Q: What does rev-vdW-DF2 give for the neutral point defect Sb_{Bi} in rhombohedral BiGe2S5Sb (R3m) (36-atom host supercell)?
A: The average outward relaxation of the first-neighbor shell around the defect is -0.045 Å and the max. displacement of host atoms is 0.155 Å.

Task: estimate the HSE06 result for γ-LiO5V2.
Answer: theoretical ε(lowest unoccupied) − ε(highest occupied) 2.646 eV and maximum atom-resolved spin moment 0.985 μ_B

Q: What does r²SCAN give for Al substituting for Si (next to 4 Si) in Si3C (P-4m2) (16.7% Al)?
A: The a-axis lattice constant is 3.285 Å, the c-axis lattice parameter is 5.435 Å, the average nearest-neighbor distance at the 4-coordinate dopant site is 2.377 Å and the ΔV/V (per-atom volumes) is -0.154 %.

Task: estimate the r²SCAN result for the point defect P_{Se} (site 1 of 3) in tetragonal ordered Cd0.8Zn0.2Se (I-4m2) (with 10% phosphorus) (remark: doubtful).
Answer: total magnetization of the cell 0.339 μ_B and maximum atom-resolved spin moment 0.093 μ_B

Task: estimate the LDA result for the (001) surface of TiNbCu2 (P2/m) (8.8 Å film) (remark: doubtful: it includes the strain energy of another functional's geometry).
Answer: surface energy σ 2.4 J/m^2

Task: estimate the LDA result for a two-dimensional (2D) nanosheet of hexagonal boron phosphide (P6_3/mmc) (thickness 1 layer).
Answer: E_vac − E_CBM 4.5 eV

Q: What does PBE give for the (11-20) surface of WC-type MoN (P-6m2) (5.7 Å film) (remark: doubtful)?
A: The DOS at E_F is 0.416 states/eV per atom.

Q: What does rev-vdW-DF2 give for a two-dimensional (2D) nanosheet of monoclinic ordered GeS0.5Se0.5 (P2_1/m) (2-layer-thick film)?
A: The IP is 4.8 eV.
As measured, GeS0.5Se0.5 (alloy, Pnma) has an ionisation energy of 5.6 eV (XPS).

Q: What does PBE0@PBE give for the point defect Hf_{Si} (site 1 of 3) in monoclinic ordered Sn0.5GeSi1.5N4 (Pm) (substituted fraction x = 1/6)?
A: The theoretical width of the largest electronic gap close to E_F is 4.422 eV and the theoretical ε(lowest unoccupied) − ε(highest occupied) is 4.422 eV.

Q: What does LDA give for the (100) facet of tetragonal AsLiMn (P4/nmm) (7.6 Å thin film) (remark: not the ground state)?
A: The WF is 3.6 eV.

Task: estimate the PBE+D3(BJ) result for tetragonal BiIn2Sb (P4mm).
Answer: a-axis lattice constant 4.866 Å and c-axis lattice parameter 4.812 Å

Q: What does PBE+D3(BJ) give for the point defect Bi_{Se} (next to 3 Mo) in trigonal ordered Mo0.5W0.5S1.5Se0.5 (P3m1) (substituted fraction x = 1/6) (remark: doubtful)?
A: The total magnetization of the cell is 0.473 μ_B and the maximum atom-resolved spin moment is 0.072 μ_B.

Q: What does HSE06@PBE give for rhombohedral ordered In0.5Ga0.5AlO3 (R3)?
A: The theoretical width of the largest electronic gap close to E_F is 4.614 eV and the theoretical ε(lowest unoccupied) − ε(highest occupied) is 4.614 eV.

Q: What does MACE-MPA-0 (machine-learned potential) give for tetragonal AsNb2O10P (P-4m2)?
A: The incompressibility is 87 GPa.

Task: estimate the PET-MAD-S 1.6 (machine-learned potential) result for triclinic ordered AlIn0.5Ga1.5AsN2 (P1).
Answer: Voigt–Reuss–Hill shear modulus 71.39 GPa, polycrystalline Young's modulus (Hill) 181.3 GPa, maximum zone-centre phonon frequency ω_max of the modelled cell 690.5 cm⁻¹, mixing energy relative to Al2InGa3As6 and Al2InGa3N6 in the P31m structure 203.2 meV atom⁻¹, Poisson's ratio ν_H in the Hill approximation 0.270 and v_L (polycrystal) 6.436 km s⁻¹

Task: estimate the LDA result for the point defect F_{O} (next to 1 Ir and 2 Pt) in orthorhombic IrO4Pt (Cmmm) (substituted fraction x = 1/16) (remark: doubtful: it includes the strain energy of another functional's geometry).
Answer: substitution energy 0.5 eV

Q: What does WC give for tetragonal Ag3Li (I4/mmm) (remark: doubtful: it includes the strain energy of another functional's geometry)?
A: The E_f is -0.1 eV per atom.

Task: estimate the PBEsol result for orthorhombic AlCuMn2 (Pmmm).
Answer: net magnetic moment μ 1.3 μB/atom

Q: What does PET-OMAD-S (machine-learned potential) give for the (10-10) facet of trigonal Bi2Li3Y (P-3m1) (16.1 Å thin film)?
A: The surface energy σ is 0.8 J/m^2.

Task: estimate the PBE result for the (100) facet of orthorhombic Ni3Sn (Pmmn) (8.4 Å thin film) (remark: doubtful).
Answer: average DOS within approximately ±0.2 eV of the Fermi level 0.992 states/eV per atom

Task: estimate the PBE result for the neutral point defect Vac_{Au} in Cu3Au-type Au3Pd (32-atom host supercell) (remark: doubtful).
Answer: average DOS within approximately ±0.4 eV of the Fermi level 0.411 states/eV per atom

Task: estimate the LAK result for the neutral point defect Pt_{Y} in L12 Pt3Y (Pm-3m) (32-atom host supercell) (remark: doubtful).
Answer: average DOS within approximately ±0.4 eV of the Fermi level 0.722 states/eV per atom

Q: What does PBE give for monoclinic CdCoSb4 (P2_1/c)?
A: The average DOS within approximately ±0.4 eV of the Fermi level is 0.663 states/eV per atom.

Q: What does rSCAN give for monoclinic AlAs3Ga5P3 (Pm)?
A: The theoretical width of the largest electronic gap close to E_F is 1.544 eV and the theoretical ε(lowest unoccupied) − ε(highest occupied) is 1.544 eV.

Task: estimate the PBEsol result for orthorhombic ordered Ni2Ge0.5Si0.5 (Pmn2_1).
Answer: average DOS within approximately ±0.4 eV of the Fermi level 0.434 states/eV per atom

Task: estimate the PBE result for monoclinic ordered AgAl0.75In0.25Te2 (C2).
Answer: V/N 32 Å³/atom

Q: What does PBE give for β-manganese pyrovanadate?
A: The average distance between V and its 4 nearest neighbours is 1.757 Å.

Q: What does rev-vdW-DF2 give for a sheet of CoCl2 (P-3m1) (3 layers)?
A: The average nearest-neighbor distance ⟨d_NN⟩ is 2.415 Å, the distance between the outermost atomic planes is 14.14 Å and the avg. interlayer spacing is 5.726 Å.

Q: What does HSE06@PBE give for the (11-20) facet of hexagonal zinc sulfide (5.8 Å thin film)?
A: The theoretical E_g^dir is 3.842 eV.
When bulk ZnS (2H, P63mc) is measured, the band gap is 3.91 eV (2 K, gap at Gamma).

Task: estimate the LDA result for TaNbW2Si8 (P-1).
Answer: V/N 14 Å³/atom

Task: estimate the WC result for Al2PAs (Pmn21).
Answer: theoretical bandgap 1.3 eV

Task: estimate the LDA+SOC result for orthorhombic NbSe8W3 (Pmm2).
Answer: average DOS within approximately ±0.4 eV of the Fermi level 0.302 states/eV per atom